Calculated properties

Experiment gives LiIr3 (Imm2) a volume of 13.57 Å³/atom (diffraction). At the DFT-r2SCAN level, LiIr3 (space group Imm2) shows a volume per atom of 14 Å³ per atom.

According to DFT-r2SCAN, Lu2O(CO3)2 (space group P4_2/m) has a theoretical energy gap of 4.5 eV.